Simulation summary

Crystal & Symmetry & System & measured & Theory & Remark & Result \\
\hline
RbAuS2 & P4/mbm & - & - & r²SCAN+D3(BJ) & - & computed smallest direct gap 1.790 eV \\
Sc4TiO8 & C2/m & +1.5% (010) biaxial strain, out-of-plane dimension fixed & - & DD-r²SCANH & - & computed smallest direct gap 5.361 eV \\
SiO2 & C2 & -2.4% biaxial strain in the (010) plane & unstrained SiO2 (P42/mnm): optical gap = 8.75 eV (single crystal, 290 K, optical absorption threshold) & GW (G₀W₀@HSE06) & - & computed smallest direct gap 9.347 eV \\
Zr2CN4 & P-3m1 & - & - & GW (G₀W₀@r²SCAN) & - & computed smallest direct gap 3.309 eV \\
YNbO4 & Cmc21 & - & YNbO4 (monoclinic fergusonite, C2/c): band gap = 4.56 eV (powder, 300 K, diffuse reflectance) & HSE06 hybrid DFT & - & computed smallest direct gap 4.812 eV; Hill shear modulus 70.56 GPa; aggregate Young's modulus Y (VRH) 175.0 GPa; Poisson's ratio νH in the Hill approximation 0.240; longitudinal sound speed in the polycrystalline material 6.302 km s⁻¹; transverse elastic wave velocity in the polycrystal 3.686 km s⁻¹ \\
Ba2PbGeO6 & P21 & - & - & GW (G₀W₀@r²SCAN) & - & computed smallest direct gap 3.539 eV \\
Cu2GeS3 & Cmc21 & - & Cu2GeS3 (Cc): band gap = 1.59 eV (exciton photoluminescence) & HISS & - & computed smallest direct gap 1.995 eV \\
PtS & P42/mmc & -1% uniaxial deformation along [100] & unstrained PtS (P42/mmc): optical gap = 0.8 eV (300 K, direct) & evGW0@r²SCAN & - & computed smallest direct gap 1.393 eV \\
In2AlN3 & P-3m1 & under 6 GPa pressure & - & DD-r²SCANH & - & computed smallest direct gap 2.739 eV \\
Na3TaSSe3 & R3m & in the unit cell of Ag3TaSSe3 & - & DFT (PBEsol) & - & computed smallest direct gap 2.671 eV \\
Li2ZnGeTe4 & I-4 & - & - & r²SCAN+rVV10 & - & computed smallest direct gap 1.595 eV \\
LaCO3F & P-62m & +1.2% shear deformation between [0001] and [11-20] & - & WC & - & computed smallest direct gap 4.162 eV \\
HgSiF6 & R-3 & - & - & HSE03 & - & computed smallest direct gap 5.271 eV \\
AlAsO4 & I-4 & on the lattice of AlPO4 & - & r²SCAN+D4 & - & computed smallest direct gap 5.505 eV \\
brownmillerite Ba2In2O5 & - & +2.4% uniaxial deformation along [100] & Ba2In2O5 (Ima2): optical gap = 2.94 eV (at an unstated temperature, by diffuse reflectance spectroscopy, on a polycrystal) & B3LYP & - & computed smallest direct gap 2.441 eV \\
cadmoselite (CdSe) & - & -0.75% uniaxial deformation along [11-20] & unstrained CdSe (P63mc): band gap = 1.8 eV (0 K) & SOGGA & - & computed smallest direct gap 0.557 eV \\
SrHfO3 & Cmcm & +3% biaxial strain in the (010) plane, other dimensions held & SrHfO3 (Pnma): band gap = 6.1 eV (film, spectroscopic ellipsometry) & HSE06 hybrid DFT & - & computed smallest direct gap 5.370 eV \\
MgZnSSe & P-4m2 & +1% biaxial strain in the (001) plane & - & r²SCAN0 & - & computed smallest direct gap 4.229 eV \\
Ba4ZnO5 & I4 & - & - & DD-r²SCANH & - & computed smallest direct gap 4.749 eV \\
Sn2Pb2S2TeSe & Pm & +2.4% uniaxial deformation along [100] & - & DFT-LDA & - & computed smallest direct gap 0.794 eV \\
ScAs3S6 & R3m & - & - & HSE06+D3(BJ) & - & computed smallest direct gap 1.434 eV; directional harmonic mean hole mass ⟨1/mh*⟩⁻¹ 0.759 mₑ \\
Rb2AgAuS2 & P-6m2 & - & - & HSE06 hybrid DFT & - & computed smallest direct gap 0.253 eV \\
Hf2TiSe3S3 & P1 & under 3 GPa pressure & - & SCAN & - & computed smallest direct gap 0.811 eV \\
GeBi2Te4 & R-3m & -1.2% uniaxial strain along [1-100] & unstrained GeBi2Te4 (R-3m): band gap = 0.23 eV & HSE06 hybrid DFT & - & computed smallest direct gap 1.056 eV \\
CdZn2S2Se & C222 & - & - & HSE06 hybrid DFT & - & computed smallest direct gap 1.843 eV \\
Be4SeO7 & F-43m & on the lattice of Be4TeO7 & - & HSE06 hybrid DFT & - & computed smallest direct gap 1.506 eV \\
GeSiC & Imm2 & uniaxially strained by +3% along [100], zero transverse strain & - & HSE12 & doubtful & computed smallest direct gap 0.688 eV \\
Ga4AlAs5 & I-4 & - & Al0.2Ga0.8As (alloy, F-43m): band gap = 1.7 eV (film, host layers of quantum well solar cell) & optB86b-vdW & - & computed smallest direct gap 0.718 eV \\
GaAl2BP4 & P3m1 & - & - & r2SCAN meta-GGA & - & computed smallest direct gap 1.069 eV \\
gamma-GaSe & - & uniaxially strained by +2% along [1-100], zero transverse strain & unstrained GaSe (R3m): band gap = 2.0 eV & HSE06+D3 & - & computed smallest direct gap 1.677 eV; strain-induced change in total energy 2.182 meV atom⁻¹; stress along the uniaxial loading direction (positive for tension) 1.920 GPa \\
LiScNiSi & F-43m & +2.4% (001) biaxial strain, out-of-plane dimension fixed & - & r2SCAN meta-GGA & - & computed smallest direct gap 1.096 eV \\
AgBS2 & I-42d & -1% (001) biaxial strain & - & M06-HF & - & computed smallest direct gap 7.883 eV \\